Simulation summary

Within MN15-L, the Co-In compound Co$_7$In (Fm$\bar{3}$m) (at 5 GPa) is found to have a density of states within about 0.2 eV of the Fermi level of 1.267 states/eV per atom, a spin polarisation near the Fermi level of -79.22 % and a largest spin moment on one atom of 2.000 μB.
Within HSE06 hybrid DFT, the strontium gold oxide SrAuO$_2$ (C2/m) is found to have a theoretical smallest direct gap of 3.095 eV.
Within GFN1-xTB (tight binding), Si$_2$C$_3$ (C2/m) (+2% [100] uniaxial strain) is found to have an electron effective mass of 1.12 m_e.
Pd2CuSn (P4/mmm) (on the lattice of Pd2AgSn) was studied in DFT (PBEsol), where its lowest optical phonon at the zone centre (negative if imaginary) equals 63.45 cm⁻¹.
Within r2SCAN meta-GGA, the Ba-Ir-Ga compound BaIr$_2$Ga$_5$ (Immm) (+3% shear, axes [001] and [100]) is found to have a density of states within about 0.2 eV of the Fermi level of 0.395 states/eV per atom, an energy relative to the unstrained cell of 1.497 meV/atom and a shear stress of 0.787 GPa.
Within DFT (PBEsol), Mg$_3$ZnSe$_3$Te (Pmm2) (fixed Cd$_3$ZnSe$_3$Te cell) is found to have an elastic Debye temperature of 236.1 K.
Within vdW-DF-C09, Sn$_2$AsTeSe$_3$ (C2) (fixed Sn$_2$SbTeSe$_3$ cell) is found to have a density of states within about 0.4 eV of the Fermi level of 0.369 states/eV per atom.
NaB6C (Amm2) (+1% biaxial strain in the (001) plane) was studied in DFT (PBEsol), where its theoretical smallest direct gap equals 1.479 eV.
Within WC, rocksalt GaN (Fm$\bar{3}$m) is found to have a volume of 9.5 Å³/atom. In the lab, GaN (P63mc) shows a volume of 11.52 Å³/atom (diffraction).
Within HISS, C$_{12}$H$_{14}$Ru (P2$_1$2$_1$2$_1$) is found to have a theoretical smallest direct gap of 4.429 eV.
Within optB88-vdW, the Ag-Pd-Al compound Ag$_5$Pd$_3$Al (Imm2) is found to have a density of states within about 0.2 eV of the Fermi level of 0.280 states/eV per atom.
Hf4CdC3 (P63/mmc) (on the lattice of Ti4CdC3) was studied in DFT (PBEsol), where its density of states within about 0.4 eV of the Fermi level equals 0.267 states/eV per atom.